Calculated properties

Ce$_2$SnS$_5$ in Pbam / LDA / mean atomic volume 20.3 A^3/atom
TaNbO$_5$ in Pmn2$_1$, +3% (001) biaxial strain / PET-OMat-S (machine-learned potential) / mean atomic volume 14.9 A^3/atom
Ag$_2$FBr in P4/nmm / revPBE (remark: doubtful: it relaxed to a cell whose proportions differ from the given one's by over 8%) / mean atomic volume 25.3 A^3/atom
LaCo$_2$B$_2$ in I4/mmm / LDA / mean atomic volume 12.6 A^3/atom
GeSi$_7$ in P$\bar{4}$3m / PBEsol / mean atomic volume 20.3 A^3/atom
Ag5SbS4 in Cmc21, +2% biaxial strain in the (010) plane / PBEsol / mean atomic volume 20.3 A^3/atom; vs lab value: unstrained Ag5SbS4 (Cmc21): volume 21.06 Å³/atom (diffraction)
K$_3$Fe$_2$O$_4$ in Fdd2 / PBE+U / mean atomic volume 16.8 A^3/atom; vs lab value: K3Fe2O4 (Fddd): volume 16.22 Å³/atom (diffraction)
RuWCN in P6$_3$mc / SevenNet-l3i5 (machine-learned potential) / mean atomic volume 10.4 A^3/atom
CdHgSTe in P4/mmm / r2SCAN / mean atomic volume 24.6 A^3/atom
sinoite (Si$_2$N$_2$O) / PET-OMAD-S (machine-learned potential) / mean atomic volume 12.0 A^3/atom; vs lab value: volume 11.70 Å³/atom (diffraction)
CdSc$_2$SnO$_6$ in P$\bar{6}$m2, at 3 GPa / r2SCAN / mean atomic volume 12.9 A^3/atom
Mo3ReS5Se3 in Pm, +1.5% biaxial strain in the (001) plane / PBE+D3(BJ) / mean atomic volume 18.3 A^3/atom
NiAgCu2 in R-3m / PET-OMat-S (machine-learned potential) / mean atomic volume 13.1 A^3/atom
GaAlN$_2$ in Cm / SevenNet-l3i5 (machine-learned potential) / mean atomic volume 11.2 A^3/atom
Zn2SSe in Pmn21, -0.8% biaxial strain in the (010) plane / r2SCAN / mean atomic volume 20.9 A^3/atom
1T-HfSe$_2$ in P$\bar{3}$m1 / r²SCAN+rVV10 / mean atomic volume 25.2 A^3/atom